Simulation summary

V₆CrGe [Pm-3], uniaxial strain ε = -1.2% along [001]; MACE-MPA-0 (machine-learned potential); V/N: 12.8 Å^3/atom
Zr3NbMg2C2 [P-3m1], P3m1 order with 0% unlike pairs; MACE-MPA-0 (machine-learned potential); E_form: -0.44 eV per atom
C2N2O [Cmce]; mTASK; calculated minimum direct energy gap: 7.352 eV
Cu₃AgTiTe₄ [I222], under biaxial strain of -0.8% in the (001) plane; PET-OMAD-S (machine-learned potential); E_strain: 0.644 meV per atom; mean in-plane normal stress in the tension-positive convention: -0.538 GPa
InAl5AsSb5 [P3m1]; DFT-HSE06; calculated Eg: 0.54 eV
Co₂NiSn [P4/mmm]; DFT-HSE06 (remark: doubtful: it relaxed to a cell whose proportions differ from the given one's by over 8%); elastic stiffness constant C13: 76.10 GPa; elastic stiffness constant C33: 238.0 GPa; elastic stiffness constant C44: 29.47 GPa; maximum site-projected spin moment: 1.979 μ_B; Poisson's ratio from the Hill-averaged bulk and shear moduli: 0.374; longitudinal sound speed in the polycrystalline material: 4.545 km s⁻¹
HfPt₂Ni [I4/mmm]; DFT-r2SCAN; bulk elastic modulus: 230 GPa
KF [Fm-3m]; DFT-PBEsol; ε∞ (isotropic average): 2.021; directionally averaged long-wavelength refractive index: 1.421; signed birefringence (nε − nω): 0.000; vs lab value: electronic permittivity 1.85, refractive index 1.362 (at 589 nm)
ordered WSe₀.₂₅Te₁.₇₅ [P3m1]; r²SCAN+rVV10; density: 9.397 g/cm³; average nearest-neighbor distance: 2.697 Å; a: 3.513 Å; average distance from the W site to its 6 nearest neighbors: 2.703 Å
K2NiF4-type Ca2GeO4 [I4/mmm], +1.5% biaxial strain in the (001) plane, other dimensions held; DFT-HSE06; calculated minimum direct energy gap: 5.334 eV; orientationally averaged effective hole mass (harmonic average): 1.265 mₑ; E_strain: 4.707 meV per atom; mean in-plane normal stress in the tension-positive convention: 4.561 GPa
Cu₃AsS₄ [Pc]; DFT-PBEsol; average DOS within approximately ±0.4 eV of the Fermi level: 0.590 states/eV per atom; ΔE vs. Pmn21 order: 59.11 meV per atom
MgZn₂WN₄ [I-42m]; DFT-r2SCAN; calculated Eg: 2.65 eV